Simulation summary

B2 PdMn in Pm3̄m, no. 221 ((001) biaxial strain, ε = +2.4%) was studied in WC (remark: not the ground state), where its volume equals 15 Å³/atom. Experiment gives unstrained PdMn (Pm-3m) a volume of 15.63 Å³/atom (diffraction). Ge in P43212 (+3% biaxial strain in the (100) plane) was studied in Tersoff (force field), where its volume equals 23 Å³/atom. Measurements on unstrained Ge (P43212) find a volume of 20.45 Å³/atom (diffraction). MgY2Zn2Cd2 in P1 was studied in PET-OMat-S (machine-learned potential), where its volume equals 23 Å³/atom. InSc₂YN in P4/mmm, no. 123 was studied in r²SCAN, where its volume equals 19 Å³/atom. Within HSE06, In2AlAs3 in I4/mmm is found to have a volume of 21 Å³/atom. Within MS-B86bl, CuCaOSe in P4/nmm, no. 129 is found to have a volume of 21 Å³/atom. Within PET-OMat-S (machine-learned potential), Ti₃Se₅ in C2/c, no. 15 is found to have a volume of 21 Å³/atom. Within r²SCAN, ZnCoSr₃O₆ in R3̄c, no. 167 (treated as non-magnetic) is found to have a volume of 13 Å³/atom. Experimentally, ZnCoSr3O6 (R-3c) has a volume of 13.04 Å³/atom (295 K, diffraction). Within HSE06, AlGa₆P₆As in R3m, no. 160 is found to have a volume of 21 Å³/atom. Within PBEsol, rocksalt ZnO (uniaxial strain ε = -1.5% along [111]) is found to have a volume of 10 Å³/atom. Experimentally, unstrained ZnO (P63mc) has a volume of 11.80 Å³/atom (diffraction). TiZrNi₂ in C2/m, no. 12 (under 7.5 GPa pressure) was studied in r²SCAN, where its volume equals 14 Å³/atom. Within HSE06, AlMg₂LiSe₄ in I4̄, no. 82 is found to have a volume of 25 Å³/atom. SnGe₅SeTe₅ in Cm, no. 8 (uniaxial strain ε = -1.5% along [001]) was studied in r²SCAN, where its volume equals 28 Å³/atom. Nb4Pd4Si3Ge in Pm (-2.4% uniaxial strain along [010]) was studied in PET-OMAD-S (machine-learned potential), where its volume equals 15 Å³/atom. Within sX-LDA, TiRaLi₂Se₄ in I4̄2m, no. 121 is found to have a volume of 25 Å³/atom. YMg₃Te₄ in Cmmm, no. 65 was studied in PET-OMAD-S (machine-learned potential), where its volume equals 27 Å³/atom. Within HSE06, Sn₂Pb₄S₃Se₃ in Cm, no. 8 ((100) biaxial strain, ε = -0.5%) is found to have a volume of 28 Å³/atom. AlPdLu in Pnma, no. 62 (uniaxial strain ε = -1.5% along [001]) was studied in PET-OMAD-S (machine-learned potential), where its volume equals 18 Å³/atom. Within r2SCAN+D3(BJ), C₁₈H₄I₄N₄S₄ in P1̄, no. 2 is found to have a volume of 16 Å³/atom. Cd₃MgTe₄ in I4̄2m, no. 121 was studied in HSE06, where its volume equals 35 Å³/atom. Within SevenNet-l3i5 (machine-learned potential), ZnPb₃Te₄ in P4̄3m, no. 215 is found to have a volume of 43 Å³/atom. Within r²SCAN, Zr₂Hf₃N₄ in C2/m, no. 12 ((001) biaxial strain, ε = -1.2%) is found to have a volume of 13 Å³/atom. Within PBEsol, CdGeBi₂ in I4̄2d, no. 122 is found to have a volume of 34 Å³/atom. Be₃Ba₃As₂PH₃ in R3, no. 146 ((101̄0) biaxial strain, ε = +0.8%) was studied in PET-OMAD-S (machine-learned potential), where its volume equals 18 Å³/atom. C12H4I4O2S4 in P-1 (at 1.5 GPa) was studied in r2SCAN+D4, where its volume equals 16 Å³/atom. Measurements on C12H4I4O2S4 (P-1) at ambient pressure find a volume of 17.76 Å³/atom (300 K, diffraction). Within WC, MgNiAs in F4̄3m, no. 216 is found to have a volume of 16 Å³/atom. Within r²SCAN, Pb₃Fe₂Mn in Cmmm, no. 65 is found to have a volume of 21 Å³/atom. Hf2NbMo3 in R-3m was studied in r2SCAN+rVV10, where its volume equals 18 Å³/atom. Within HSE06, Nb₂Se₃ in P2₁/m, no. 11 ((100) biaxial strain, ε = +3.6%) is found to have a volume of 21 Å³/atom. Experiment gives unstrained Nb2Se3 (P21/m) a volume of 20.02 Å³/atom (diffraction). Within r²SCAN, Cu₅Ni in Cmmm, no. 65 (under 10 GPa pressure) is found to have a volume of 11 Å³/atom. Within LDA, CuZn₃O in Pm3̄m, no. 221 is found to have a volume of 13 Å³/atom. Within PET-OMAD-S (machine-learned potential), Sn₄GeTe₅ in I4, no. 79 ((001) biaxial strain, ε = +3%) is found to have a volume of 32 Å³/atom.